DFT results

Formula	Symmetry	System	Functional	Remark	Volume [Å³/atom]	lab value
BYNO	Fm-3m	uniaxially strained by +1% along [111]	MACE-MPA-0+D3(BJ) (machine-learned potential)	-	15	unstrained Ba2YNbO6 (Fm-3m): volume = 14.99 Å³/atom (diffraction)
Al7Cu4Co	Cmm2	under 8 GPa pressure	MACE-MPA-0 (machine-learned potential)	-	13	-
C10H9ClN2O	P-1	-	r2SCAN+D3(BJ)	doubtful: the cell isn't fully relaxed	10	volume = 10.47 Å³/atom (294 K, diffraction)
YO2	P42/mnm	-	MACE-MPA-0 (machine-learned potential)	-	17	YO2 (P21/c): volume = 17.16 Å³/atom (diffraction)
C15Bi2O15W3	P-1	under 1.5 GPa pressure	vdW-DF3-opt2	doubtful: the cell isn't fully relaxed	15	C15Bi2O15W3 (P-1) at ambient pressure: volume = 17.61 Å³/atom (diffraction)
Zn3STe2	P3m1	-	DFT-HSE06	-	26	-
IrMgCsCl6	P312	-	HSEsol	-	29	-
ordered Mg0.4Hg0.6Te	I-4m2	under biaxial strain of -0.8% in the (001) plane	SevenNet-0 (machine-learned potential)	-	36	-
Zn2Ag2Sr3Sb4	P-3m1	-	DFT-r2SCAN	-	28	-
gamma''-NbNi3	I4/mmm	-0.75% biaxial strain in the (001) plane	PET-MAD-S 1.6 (machine-learned potential)	-	12	unstrained NbNi3 (I4/mmm): volume = 12.14 Å³/atom (diffraction)
SnCu2Te3	Cc	-	DFT-PBEsol	-	28	-
Na3TeF	Pm-3m	-	PET-MAD-S 1.6+D3(BJ) (machine-learned potential)	-	19	-
Ti2Ge	I4/mcm	-	DFT-HSE06	-	16	-
Sn2Ir2SeS	Pc	under biaxial strain of -1.2% in the (010) plane	SevenNet-0 (machine-learned potential)	-	20	-
MgTi3C	Pm-3m	-	DFT-r2SCAN	-	15	-
NiPd4RuSi3	Amm2	-	DFT-r2SCAN	-	14	-
Mo4W2Nb	C2/m	under 8 GPa pressure	SOGGA	-	15	-
SiCoGe	Pnma	-	N12	-	13	-
Sn3Pb3Cd2S8	Pmm2	uniaxially strained by +0.5% along [100]	SOGGA	-	23	-
Nb3Ir3Ge2Si	P-62m	-	DFT-PBEsol	-	15	-
Fe3Zn	R-3m	-	DFT-PBEsol	-	11	-
NaAgI6	P-1	-	PBEsol+U	-	41	-
Pt2SnTiS8	C2/m	uniaxially strained by +0.8% along [001]	DFT-PBEsol	-	20	-
cubic lanthanum gallate	-	-	r2SCAN+D3(BJ)	-	12	LaGaO3 (Pnma): volume = 11.78 Å³/atom (diffraction)